DFT results

[r2SCAN] TiV5W3Ag [P4/nmm]: volume = 14.7 Å³ per atom
[r2SCAN] CaBiZnO2(AsO4) [Pnma]: volume = 14.1 Å³ per atom
[r2SCAN] BaPbAl4O2(BO3)4 [P-1]: volume = 12.9 Å³ per atom
[r2SCAN] Hf6Ge7Se7 [I4/mmm]: volume = 19.4 Å³ per atom
[r2SCAN] Na4CaWN4 [Cm]: volume = 16.7 Å³ per atom
[r2SCAN] W4O3TeF16 [P1]: volume = 18.0 Å³ per atom
[HSE06] Sr2Cu2ZrSe5 [C2/m]: volume = 23.7 Å³ per atom
[r2SCAN] ordered Ba0.5Sr0.5ThSc2PtGeN [P4/nmm]: volume = 22.1 Å³ per atom
[r2SCAN+U] NaGdMg2Mo6O16 [P3m1]: volume = 11.7 Å³ per atom
[r2SCAN] TlSr2NbO6 [P21/c]: volume = 14.0 Å³ per atom
[r2SCAN] CaGe2O5 [Pbca]: volume = 10.8 Å³ per atom [measured: CaGe2O5 (P1): volume = 11.28 Å³/atom (diffraction)]
[r2SCAN+rVV10] Li2BiTaO6 [R3]: volume = 10.9 Å³ per atom
[r2SCAN] GaAsO4 [I-4]: volume = 16.2 Å³ per atom [measured: GaAsO4 (P3121): volume = 13.61 Å³/atom (173 K, diffraction)]
[r2SCAN] CaO2 [P42/mnm]: volume = 12.9 Å³ per atom
[r2SCAN] TaCoNi2 [Cmcm]: volume = 11.9 Å³ per atom
[HSE06] wolframite-type NiMoO4: volume = 10.6 Å³ per atom
[r2SCAN] NaAcS2 [R-3m]: volume = 27.5 Å³ per atom
[r2SCAN] Sn2Ge5Si [C2/m]: volume = 25.8 Å³ per atom
[r2SCAN] HfAl4C4 [P3m1]: volume = 11.7 Å³ per atom
[r2SCAN] La2OS [R-3m]: volume = 21.1 Å³ per atom
[r2SCAN] La2ThTe3 [Immm]: volume = 33.2 Å³ per atom
[r2SCAN+rVV10] ordered Cs3Ga2W1.5Mo1.5Te7 [Cm]: volume = 34.8 Å³ per atom
[HSE06] Cu3WO6 [Pa-3]: volume = 11.8 Å³ per atom [measured: volume = 11.75 Å³/atom (diffraction)]
[r2SCAN] Ac3InN [Pm-3m]: volume = 30.8 Å³ per atom